hexagonal Al3La3NiSi2 (space group P-62m); r²SCAN; volume: 21.8 Å³/atom
marcasite-type CoSe2; r²SCAN (remark: metallic, and in good metals electrons carry most of the heat); bulk over shear modulus: 1.92; longitudinal sound speed: 4.95 km/s; transverse sound speed: 2.74 km/s; mean sound speed: 3.05 km/s; Debye temperature: 351 K; minimum lattice thermal conductivity: 0.86 W/(m K) [expt.: CoSe2 (Pa-3): Debye temperature 345 K (calorimetric, low-temperature specific heat)]
monoclinic AmO7Ta2 (space group C2/m); r²SCAN; electron effective mass: 6.40 m_e
tetragonal AgGaMg2 (space group P4/mmm); r²SCAN; interband ε2 (0.5 eV): 74; interband ε2 (0.75 eV): 32; interband ε2 (1 eV): 30; interband ε2 (1.25 eV): 51; interband ε2 (1.5 eV): 27; interband ε2 (2 eV): 8.8